Computed values

PBE run on tetragonal CoSn2 [I4/mcm] finished: theoretical density = 8.82 g/cm3, energy relative to the most stable decomposition products = 16 meV per atom, atomization energy per atom = 3.83 eV/atom, DOS at the Fermi level = 0.54 per eV per atom
r²SCAN run on double perovskite Ba2MnMoO6 finished: largest site-resolved magnetic moment = 4.13 Bohr magnetons, volume magnetization μ0M = 0.00 T, lowest energy among non-FM spin configurations, referenced to FM = -23 meV per magnetic atom [expt.: ordered moment = 3.87 μB (for Mn, 1.5 K, neutron powder diffraction)]
optB86b-vdW run on monoclinic Br2Pd [C2/m] finished: formation energy = -0.27 eV/atom [expt.: Br2Pd (P21/c): formation enthalpy = -104.2 kJ/mol (298 K)]
PBE run on CoCl2 [P42/mnm] finished: theoretical density = 3.60 g/cm3, energy relative to the most stable decomposition products = 49 meV per atom, atomization energy per atom = 3.19 eV/atom [expt.: CoCl2 (R-3m): cohesive energy = 3.42 eV per atom (heats of formation); CoCl2 (hexagonal, R-3m): density = 3.36 g/cm³ (298 K)]
r²SCAN run on Ba2Pd15Ag2 [R-3m] finished: shear modulus G = 42 GPa, elastic modulus (E) = 113 GPa
r2SCAN+rVV10 run on orthorhombic Cl2O2W [Pnma] finished: formation energy = -1.81 eV/atom [expt.: Cl2O2W (phase not stated): formation enthalpy = -791 kJ/mol (single crystal)]
r²SCAN run on orthorhombic NaNiO6V2 [Immm] finished: formation energy = -2.17 eV/atom
PBE run on orthorhombic F7Gd2Na [Immm] finished: largest site-resolved magnetic moment = 6.81 Bohr magnetons, volume magnetization μ0M = 0.00 T, lowest energy among non-FM spin configurations, referenced to FM = -1 meV per magnetic atom
r²SCAN run on TiCrAl6 [P4/mmm] finished: theoretical density = 3.59 g/cm3, atomization energy per atom = 4.03 eV/atom, DOS at the Fermi level = 0.36 per eV per atom
HSE06 run on cubic Cd3In2O12Si3 [Ia-3d] finished: net magnetic moment μ = 0.00 Bohr magnetons per atom
DD-r2SCANH with spin-orbit coupling run on RbLiSi2O5 [Cc] finished: Eg^dir − Eg (DD-r2SCANH) = 0.00 eV
Slack's formula on r2SCAN+rVV10's elastic constants run on monoclinic AgAu2Bi2K3 [C2/m] finished: lattice thermal conductivity at 300 K from the Slack model = 1.0 W m-1 K-1
r²SCAN run on orthorhombic AlCrS4V [Pmc21] finished: largest site-resolved magnetic moment = 2.78 Bohr magnetons, volume magnetization μ0M = 0.00 T, lowest energy among non-FM spin configurations, referenced to FM = -97 meV per magnetic atom
diffusion Monte Carlo on cohesion (with LDA's fixed nodes, against r2SCAN) run on Ca2NF [R-3m] finished: change in cohesive energy on going from DFT to diffusion QMC = -0.19 eV/atom
r2SCAN+rVV10 run on tetragonal HgO6TeZr [P42nm] finished: formation energy = -1.82 eV/atom
PBE run on tetragonal O4Pd2Y [I41/a] finished: net magnetic moment μ = 0.00 Bohr magnetons per atom
PBEsol+DMFT at 600 K, paramagnetic run on monoclinic Ca2NiO6W [P21/c] finished: largest instantaneous local magnetic moment along one axis from DMFT = 1.90 Bohr magnetons, largest persistent on-site moment along one axis in the paramagnetic DMFT solution = 1.9 Bohr magnetons, Eg (DMFT, paramagnetic) = 3.1 eV
r2SCAN+U run on orthorhombic MnO3Pd [Fddd] finished: theoretical density = 5.95 g/cm3, energy relative to the most stable decomposition products = 253 meV per atom
r²SCAN run on orthorhombic As2Li2Si [Ibam] finished: net magnetic moment μ = 0.00 Bohr magnetons per atom
r²SCAN run on orthorhombic Al2LaNi [Pmma] finished: formation energy = -0.57 eV/atom
r2SCAN+U run on NaCrZrF7 [Cmcm] (remark: the magnetic order is undecided) finished: net magnetic moment μ = 0.00 Bohr magnetons per atom
r2SCAN+rVV10 run on Pb4SnTeS4 [R3m] finished: formation energy = -0.58 eV/atom
r²SCAN run on monoclinic AsBiS2Te [P21/c] finished: net magnetic moment μ = 0.00 Bohr magnetons per atom
r2SCAN+rVV10 run on tetragonal KNi3P [I4mm] finished: average volume per atom = 14.7 Å³/atom